{"formula": "Cu2GaAlO4", "sg": "P2/m", "case": "on the lattice of Cu2InAlO4", "xc": "DFT-PBE", "min. optical phonon freq. at Γ (imag. as negative) [1/cm]": 61.62}
{"formula": "ordered K0.5Li0.5TaO3", "sg": "#65", "xc": "DFT-PBEsol", "lattice constant a [Å]": 7.863, "lattice parameter b [Å]": 7.921, "unit-cell edge length c [Å]": 3.963, "ρ [g cm⁻³]": 6.780, "average nearest-neighbor distance [Å]": 2.116}
{"formula": "Co1 Mn1 Ni1", "sg": "#156", "case": "on the lattice of CoPtNi", "xc": "DFT-PBEsol", "remark": "doubtful", "average nearest-neighbor distance [Å]": 2.544, "average distance from the Mn site to its 12 nearest neighbors [Å]": 2.598}
{"formula": "N2 Nb1 Zr1", "sg": "#187", "xc": "DFT-PBEsol", "DOS within ~0.2 eV of EF [states/eV per atom]": 0.380, "average Fermi velocity [10⁵ m/s]": 4.331}
{"formula": "Au1 Ga2", "sg": "#164", "xc": "DFT-PBE", "volume [Å³ per atom]": 18.8, "measured": "Au1 Ga2 (Fm-3m): volume 18.57 Å³/atom (diffraction)"}
{"formula": "Br2 Cs4 F1 H1", "sg": "#65", "xc": "DFT-PBE", "remark": "doubtful", "hole effective mass (harmonic mean over directions) [m_0]": 6.626}
{"formula": "B1 Ti1 V1", "sg": "#62", "xc": "DFT-PBE", "magnetization M [μB per atom]": 0.00}
{"formula": "ordered Zn0.5Cd0.5Te", "sg": "#115", "xc": "HSE06@PBE", "theoretical min. direct gap [eV]": 1.691}
{"formula": "N2 Ta1 V1", "sg": "#187", "case": "at 12 GPa", "xc": "DFT-PBEsol", "volume [Å³ per atom]": 9.3}
{"formula": "Al1 As2 Ga2 N1", "sg": "#156", "xc": "PET-MAD-S 1.6 (machine-learned potential)", "formation enthalpy [eV per atom]": -0.36}
{"formula": "Al4 Co1 Cu2 Ir1", "sg": "#35", "case": "+1.5% uniaxial strain along [010]", "xc": "MACE-MPA-0 (machine-learned potential)", "volume [Å³ per atom]": 13.1}
{"formula": "Cs1 Ga1 O6 Re2", "sg": "#123", "case": "+2.25% shear strain between [100] and [001]", "xc": "DFT-PBEsol", "DOS within ~0.2 eV of EF [states/eV per atom]": 0.568, "strain energy per atom [meV atom⁻¹]": 1.124, "shear stress component [GPa]": 1.203}